Calculated properties

compound & space group & system & lab value & theory & remark & result \\
\hline
rutile GeO2 & P42/mnm & started as Pnnm & volume 9.23 Å³/atom (diffraction) & rigid-ion Morse (force field) & - & volume 9.4 Å3/atom \\
rhombohedral lanthanum gallium oxide & - & (0001) biaxial strain, ε = +0.75% & - & PET-OMAD-S (machine-learned potential) & - & lowest zone-center optical phonon frequency (negative if imaginary) 26.12 cm⁻¹ \\
YPd3Ge & P4mm & +2% biaxial strain in the (001) plane & - & PBE & - & volume 18.9 Å3/atom \\
SnSi3 & #115 & (110) biaxial strain, ε = +2% & - & PBE & without LO-TO splitting & highest-frequency Γ mode without LO–TO splitting 431 cm⁻¹ \\
AlBSb2 & #160 & - & - & PBEsol & - & volume 23.4 Å3/atom \\
HgZnS2 & P63mc & - & - & MACE-MPA-0+D3(BJ) (machine-learned potential) & - & lowest zone-center optical phonon frequency (negative if imaginary) 25.53 cm⁻¹ \\
GeBi2Se2Te2 & - & two-dimensional crystal, uniaxial strain of +2% in the sheet plane, transverse to the shortest primitive vector, no Poisson relaxation & - & PBE & doubtful & work function φ 4.55 eV \\
SrCaSn2O6 & #123 & - & - & PBE & - & electron effective mass 0.20 m0 \\
Ti3W2Al11 & P4mm & -1.6% uniaxial strain along [110] & - & PET-OMat-S (machine-learned potential) & - & elastic strain energy 2.985 meV/atom; σ_uniaxial (tensile > 0) -3.953 GPa \\
ZrGeO4 & Pmma & - & - & PBE+rVV10L & - & harmonic average of the effective mass of holes over crystal directions 2.198 m0 \\
ReNiGe & #216 & - & - & PBEsol & - & net spin moment 0.32 μ_B/atom \\
Cu5MnO4 & Aea2 & - & - & r²SCAN & - & net spin moment 0.40 μ_B/atom \\